Computed values

Compound & Symmetry & Theory & Volume per atom [Å³/atom] & observed \\
\hline
Zr2Ag & I4/mmm & PET-MAD-S 1.6 (machine-learned potential) & 21 & volume 21.08 Å³/atom (diffraction) \\
PdPtGeSi & Pmn21 & DFT-PBEsol & 15 & - \\